{"compound": "Cr4AgHgSe8", "space_group": "F-43m", "method": "DFT (PBEsol)", "E_f [eV per atom]": -0.40}
{"compound": "SnGe3Si6", "space_group": "I-4m2", "method": "r2SCAN meta-GGA", "E_f [eV per atom]": 0.07}
{"compound": "ZrNiCuSi2", "space_group": "I-4m2", "method": "DFT (PBEsol)", "E_f [eV per atom]": -0.75}
{"compound": "NbCo3NiAg", "space_group": "Cm", "system": "Cm order with 42% unlike pairs", "method": "r2SCAN meta-GGA", "remark": "doubtful", "E_f [eV per atom]": 0.03}
{"compound": "Ta4TiV3Fe4", "space_group": "P2/m", "method": "DFT (PBEsol)", "E_f [eV per atom]": -0.24}
{"compound": "C10H12P2", "space_group": "P-1", "method": "PET-OMat-S+D3(BJ) (machine-learned potential)", "remark": "doubtful: it relaxed to a cell whose proportions differ from the given one's by over 8%", "E_f [eV per atom]": -0.03}
{"compound": "WNi4", "space_group": "I4/m", "method": "r2SCAN meta-GGA", "remark": "doubtful: it includes the strain energy of another functional's geometry", "E_f [eV per atom]": -0.06}
{"compound": "Ta5Sn", "space_group": "Cmmm", "method": "PET-MAD-S 1.6 (machine-learned potential)", "E_f [eV per atom]": -0.02}
{"compound": "AsTaO4", "space_group": "Cmc21", "method": "SevenNet-l3i5 (machine-learned potential)", "E_f [eV per atom]": -2.05}
{"compound": "Sr2WTiO6", "space_group": "C2/m", "method": "r2SCAN+rVV10", "E_f [eV per atom]": -3.11}
{"compound": "RuSi", "space_group": "Pmmn", "method": "HSE06 hybrid DFT", "remark": "doubtful: it includes the strain energy of another functional's geometry", "E_f [eV per atom]": -0.64, "experimental value": "RuSi (phase not stated): formation enthalpy = -15.9 kcal/mol (298 K)"}
{"compound": "Pb2V3O8", "space_group": "C2/m", "method": "DFT (PBEsol)", "E_f [eV per atom]": -2.04}
{"compound": "VCoFe", "space_group": "P4/nmm", "method": "DFT (PBEsol)", "E_f [eV per atom]": -0.10}
{"compound": "Sc2Rh4PbAl", "space_group": "P4/mmm", "method": "vdW-DF3-opt1", "E_f [eV per atom]": -0.87}
{"compound": "W4C3", "space_group": "R-3m", "method": "HSE06 hybrid DFT", "E_f [eV per atom]": 0.21}
{"compound": "Os2Ir", "space_group": "C2/m", "method": "PET-OMat-S (machine-learned potential)", "E_f [eV per atom]": 0.06}
{"compound": "BaNiPb3", "space_group": "I4mm", "method": "DFT (PBEsol)", "E_f [eV per atom]": -0.33}
{"compound": "BaAgNaSe2", "space_group": "Cmme", "method": "TM", "E_f [eV per atom]": -1.06}
{"compound": "YMn2B2", "space_group": "I4/mmm", "method": "SCAN+rVV10", "remark": "doubtful", "E_f [eV per atom]": -0.39}
{"compound": "MnFe5Ga4", "space_group": "P4/mmm", "method": "HSE06 hybrid DFT", "remark": "doubtful: it includes the strain energy of another functional's geometry", "E_f [eV per atom]": 0.37}
{"compound": "La5P4Sb", "space_group": "R-3m", "method": "HSE06 hybrid DFT", "remark": "doubtful: it includes the strain energy of another functional's geometry", "E_f [eV per atom]": -1.72}
{"compound": "CrS2", "space_group": "Fd-3m", "method": "rev-vdW-DF2", "E_f [eV per atom]": -0.66}
{"compound": "Ca2SnN2", "space_group": "C2/m", "method": "DFT-LDA", "remark": "doubtful: it includes the strain energy of another functional's geometry", "E_f [eV per atom]": -0.88}
{"compound": "Ba2PbWO6", "space_group": "C2/m", "method": "r2SCAN meta-GGA", "E_f [eV per atom]": -2.58}
{"compound": "Au4GeSb3", "space_group": "Pm-3m", "method": "DFT-LDA", "remark": "doubtful: it includes the strain energy of another functional's geometry", "E_f [eV per atom]": 0.00}
{"compound": "MgZrIrCo", "space_group": "P-43m", "method": "MS2", "remark": "doubtful: it includes the strain energy of another functional's geometry", "E_f [eV per atom]": -0.49}
{"compound": "PdIn", "space_group": "C2/m", "method": "HSE06 hybrid DFT", "E_f [eV per atom]": -0.69, "experimental value": "PdIn (Pm-3m): formation enthalpy = -122.8 kJ/mol (powder, 320 K, liquid-tin solution calorimetry)"}
{"compound": "Zn4O3Te", "space_group": "I-42m", "method": "r2SCAN meta-GGA", "E_f [eV per atom]": -1.15}
{"compound": "VPt2S4Te2", "space_group": "C2/m", "method": "DFT-LDA", "remark": "doubtful: it includes the strain energy of another functional's geometry", "E_f [eV per atom]": -0.44}
{"compound": "gamma-MoC", "space_group": "P-6m2", "method": "RPA@r2SCAN", "E_f [eV per atom]": -0.18, "experimental value": "formation enthalpy = -8.4 kJ/mol (simple hexagonal, 298 K)"}
{"compound": "La2Ir", "space_group": "R-3m", "method": "RPA@r2SCAN", "remark": "doubtful: it includes the strain energy of another functional's geometry", "E_f [eV per atom]": -0.46}
{"compound": "Fe3Ni", "space_group": "Cmmm", "method": "SCAN", "remark": "doubtful: it includes the strain energy of another functional's geometry", "E_f [eV per atom]": -0.04}